Within LAK, L12 Ni3Ge is found to have an enthalpy of formation of -0.16 eV per atom. When it is measured, the formation enthalpy is -117 kJ/mol, or -0.303 eV/atom.

Within DFT-r2SCAN, Ti2ON (P-62m, No. 189) (2 + 2 superlattice) is found to have an enthalpy of formation of -2.25 eV per atom.

B2 RuHf (Pm-3m, No. 221) was studied in DFT-r2SCAN, where its enthalpy of formation equals -0.90 eV per atom. Measurements on RuHf (Pm-3m) find a formation enthalpy of -183.6 kJ/mol (calorimetry).

Within DFT-r2SCAN, PtPdZrSi2 (I-4m2, No. 119) is found to have an enthalpy of formation of -0.87 eV per atom.

Within DFT-PBEsol, TaAs (Pnma) is found to have an enthalpy of formation of -0.55 eV per atom.

Within RPA@PBEsol, MnB2 (P6/mmm, No. 191) (remark: not the ground state; doubtful: it includes the strain energy of another functional's geometry) is found to have an enthalpy of formation of -0.24 eV per atom. Experimentally, it has a formation enthalpy of -94.2 kJ/mol (298 K).

Within DFT-r2SCAN, Cu6InSn (P-3m1) (2 + 2 superlattice) is found to have an enthalpy of formation of 0.00 eV per atom.

Ag3Cu2Sc (Imm2, No. 44) was studied in DFT-PBEsol, where its enthalpy of formation equals -0.11 eV per atom.

Within DFT-PBEsol, ZrHfCSe (P-6m2, No. 187) is found to have an enthalpy of formation of -1.29 eV per atom.

Within SCAN+rVV10, Nb5Ru (C2/m) (remark: doubtful: it includes the strain energy of another functional's geometry) is found to have an enthalpy of formation of -0.21 eV per atom.

Within PET-OMat-S (machine-learned potential), Al2ZnAg4Mn (P4/mmm, No. 123) is found to have an enthalpy of formation of -0.02 eV per atom.

HfNbSeSTe2 (P3m1) (2 + 2 superlattice) was studied in DFT-HSE06 (remark: doubtful: it includes the strain energy of another functional's geometry), where its enthalpy of formation equals -0.99 eV per atom.

Within r2SCAN+D3(BJ), GaTi2O (P63/mmc, No. 194) is found to have an enthalpy of formation of -1.64 eV per atom.

Y4O (C2/c) was studied in DFT-r2SCAN, where its enthalpy of formation equals -1.23 eV per atom.

ZnAuCa (Pnma, No. 62) was studied in DFT-HSE06, where its enthalpy of formation equals -0.60 eV per atom.

Within DFT-PBEsol, TaWRh4Ni2 (Amm2) (1 + 1 superlattice) is found to have an enthalpy of formation of -0.38 eV per atom.

Within PET-OMat-S (machine-learned potential), La4Zn2Al (R-3m) is found to have an enthalpy of formation of -0.21 eV per atom.

In2CuAg (P-6m2, No. 187) was studied in RPA@r2SCAN, where its enthalpy of formation equals 0.07 eV per atom.

Within PET-OMat-S (machine-learned potential), AlAg2Ba (Cmcm, No. 63) is found to have an enthalpy of formation of -0.22 eV per atom.

Fe3Si (Pm-3n) was studied in PET-OMat-S (machine-learned potential), where its enthalpy of formation equals -0.28 eV per atom. As measured, Fe3Si (Fm-3m) has a formation enthalpy of -81 kJ/mol, or -0.21 eV/atom.

Within DFT-PBEsol, Rh3Zr2Hf (Immm, No. 71) is found to have an enthalpy of formation of -0.85 eV per atom.

MnCuCo4Sn2 (P4/mmm) (1 + 1 superlattice) was studied in DFT-PBEsol, where its enthalpy of formation equals 0.04 eV per atom.

Within DFT (LDA), NbScN2 (R3m, No. 160) (remark: doubtful: it includes the strain energy of another functional's geometry) is found to have an enthalpy of formation of -1.98 eV per atom.

Within PET-OMat-S (machine-learned potential), Cs4Cd4P2BiSb (P4mm, No. 99) (1 + 1 superlattice) is found to have an enthalpy of formation of -0.32 eV per atom.